With DFT (PBE), we obtain for LuBi2O4Br in P4/mmm a volumetric mass density of 8.751 g/cm^3, an average nearest-neighbor distance of 2.417 Å, a cell parameter a of 3.872 Å, a cell parameter along the c axis of 9.324 Å and an average distance from the Lu site to its 8 nearest neighbors of 2.352 Å. In the lab, it shows a = 3.841, c = 9.12 Å (diffraction). Calculations on trigonal BAlPSb in P3m1, No. 156 with DFT (PBE) yield an enthalpy of formation of -0.1 eV per atom. Calculations on monoclinic Co3NiGeSi3 in Pm, No. 6 with DFT (PBEsol) yield a volumetric mass density of 6.886 g/cm^3, an average nearest-neighbor distance of 2.269 Å, a cell parameter a of 5.210 Å, a b of 3.093 Å, a cell parameter along the c axis of 5.871 Å and a conventional-cell β of 90.25 degrees. Calculations on orthorhombic Al7P3Sb4 in Imm2, No. 44 with DFT (PBE) yield a volume of 26 Å3/atom. Calculations on a 2D sheet of ordered SnS1.5Se0.5 with DFT (LDA) (remark: doubtful: the cells may differ in a second way, such as a distortion that only some of them made, so their differences needn't come from the stated change) yield an EA of 5.7 eV. With PW91, we obtain for orthorhombic Li2In in Cmcm, No. 63 an electronic DOS in a window of about ±0.2 eV centered on the Fermi energy of 0.284 states/eV per atom, a G_Hill of 19.16 GPa, a Hill-averaged Young's modulus of 47.07 GPa, a VRH Poisson's ratio of 0.228, an isotropic aggregate VP of 3.803 km s⁻¹ and a transverse wave speed cT in a polycrystalline solid of 2.256 km s⁻¹. Calculations on hexagonal Na3Sb in P63/mmc, No. 194 with GW (G0W0 from PBEsol) yield a computed minimum vertical band gap of 0.994 eV. In the lab, Na3Sb (P63/mmc) shows a band gap of 1.1 eV (α). Calculations on orthorhombic CSi7 in Pmm2, No. 25 with DFT (r2SCAN) yield a lowest Γ-point phonon frequency excluding acoustic modes (imaginary reported as negative) of 114.2 cm⁻¹. Calculations on Al8P3As5 in P2 with DFT (r2SCAN) yield an electron band mass of 0.31 m_0. Calculations on Sb4N3F3 in C2/m with DFT (PBE) (remark: doubtful: the gap is so narrow that the bands may be inverted) yield an electron band mass of 0.38 m_0. Calculations on orthorhombic InAlNSb in Pmm2, No. 25 with DFT (PBE) yield a volume of 21 Å3/atom. Calculations on Mn2PBr in P3m1 with rVV10 yield a cell parameter a of 3.929 Å, a cell parameter along the c axis of 6.691 Å, a volumetric mass density of 4.098 g/cm^3 and an average nearest-neighbor distance of 2.381 Å. With rev-vdW-DF2, we obtain for rammelsbergite (NiAs2) in Pnnm, No. 58 (biaxial ε∥ = +2.4%, (001) plane) an electronic DOS in a window of about ±0.2 eV centered on the Fermi energy of 0.440 states/eV per atom, an E(ε) − E(0) of 10.78 meV atom⁻¹ and an average in-plane normal stress (+ tensile, − compressive) of 3.812 GPa. Calculations on monoclinic CoNi3Sn4 in P2/m, No. 10 with DFT (PBEsol) yield an enthalpy of formation of -0.3 eV per atom. With r2SCAN+rVV10, we obtain for a 2D sheet of MnC2N2S2 a maximum local spin moment of 1.058 μ_B. With SevenNet-0 (machine-learned potential), we obtain for tetragonal LuTiAl2O6 in P4/mmm, No. 123 a lowest Γ-point phonon frequency excluding acoustic modes (imaginary reported as negative) of -341.8 cm⁻¹. With MACE-MPA-0 (machine-learned potential), we obtain for monoclinic Sn2PbSi in P21/m, No. 11 a volume of 33 Å3/atom. Calculations on monoclinic ZnV2O6 in C2, No. 5 (biaxial ε∥ = +1.5%, (001) plane) with DFT (PBE) (remark: doubtful: the k-points may have missed a band edge, or a crossing of bands) yield an electron band mass of 3.95 m_0. Calculations on monoclinic PtPdAu2 in P2/m, No. 10 with DFT (PBEsol) (remark: doubtful) yield an electronic DOS in a window of about ±0.4 eV centered on the Fermi energy of 0.646 states/eV per atom. Calculations on orthorhombic HfPtSi2 in Pmma, No. 51 with DFT (PBE) yield an electronic DOS in a window of about ±0.2 eV centered on the Fermi energy of 0.505 states/eV per atom. With DFT (PBEsol), we obtain for monoclinic In4GaAs3Sb2 in Cm, No. 8 (biaxial ε∥ = +0.8%, (010) plane) an E(ε) − E(0) of 1.142 meV atom⁻¹ and an average in-plane normal stress (+ tensile, − compressive) of 0.799 GPa. Calculations on orthorhombic ZrC2O6 in C222, No. 21 (under 1.5 GPa) with DFT (r2SCAN) yield a volume of 12 Å3/atom. With DFT (r2SCAN), we obtain for ilmenite-type NaBiO3 a volumetric mass density of 6.490 g/cm^3, an average nearest-neighbor distance of 2.145 Å, a cell parameter a of 5.587 Å, a cell parameter along the c axis of 15.90 Å and a shortest interatomic distance involving Bi of 2.094 Å. Experimentally, NaBiO3 (R-3) has a density of 6.5 g/cm³ (given as relative density) and a = 5.56, c = 16.02 Å (diffraction). With DFT (PBEsol), we obtain for MoNbTi2O8 in C2/m (-3% biaxial strain in the (010) plane) a magnetic moment of 0.2 μB per atom.